DFT results

DFT-PBEsol gives GaAlSb2 (space group No. 160) (+1.2% biaxial strain in the (0001) plane) (remark: doubtful: the gap is so narrow that the bands may be crossed or inverted) a computed smallest direct gap of 0.085 eV. HISS predicts that BaYSe2F (space group No. 123) (-2% biaxial strain in the (001) plane) has a computed smallest direct gap of 3.134 eV. MVS gives CuAgHgSnSe2Te2 (space group No. 5) (-0.8% biaxial strain in the (010) plane) a computed smallest direct gap of 0.400 eV. DD-r²SCANH+SOC gives CdSiF6 (space group R-3) a computed smallest direct gap of 11.68 eV. DFT-PBEsol predicts that Mg6SeTe5 (space group No. 146) has a computed smallest direct gap of 2.227 eV. SCAN+rVV10 predicts that Mg4ZnSe5 (space group No. 119) has a computed smallest direct gap of 2.835 eV. DFT (r2SCAN) predicts that KHS (space group No. 11) (+2.4% biaxial strain in the (001) plane, other dimensions held) has a computed smallest direct gap of 3.753 eV. LC-ωPBE gives Bi2GeO5 (space group Cmc21) a computed smallest direct gap of 8.824 eV. When Bi2GeO5 (orthorhombic, Cmc21) is measured, the optical gap is 3.35 eV (powder, nanostructure, from absorption edge near 370 nm, nanosheet microflowers, UV-vis diffuse reflectance). HISS+SOC predicts that LaCu2InO4 (space group No. 164) (+3% biaxial strain in the (0001) plane, other dimensions held) has a computed smallest direct gap of 2.804 eV, an energy relative to the unstrained cell of 20.77 meV/atom and a mean in-plane stress, positive in tension of 6.604 GPa. DD-RSH-CAM gives Rb2CaCl2I2 (space group No. 139) (+1% biaxial strain in the (001) plane) a computed smallest direct gap of 6.801 eV. DD-RSH-CAM gives SrHfO3 (space group No. 148) a computed smallest direct gap of 7.839 eV. Measurements on SrHfO3 (Pnma) find a band gap of 6.1 eV (film, spectroscopic ellipsometry). DD-RSH-CAM predicts that NaLiZnS2 (space group No. 156) has a computed smallest direct gap of 3.840 eV. Experiment gives NaLiZnS2 (alloy, P-3m1) a band gap of 3.41 eV (UV-Vis transmission). B3LYP gives Mg3Cd2HgS6 (space group No. 156) a computed smallest direct gap of 2.411 eV. hybrid DFT (HSE06) predicts that K2AcLaSe4 (space group P2/m) has a computed smallest direct gap of 3.202 eV and a hole mass (harmonic mean over directions) of 0.613 m_e. GW (G₀W₀@HSE06) gives 3R-AgAlO2 a computed smallest direct gap of 4.566 eV. HSEsol predicts that Mg3HgO4 (space group P3m1) has a computed smallest direct gap of 1.374 eV.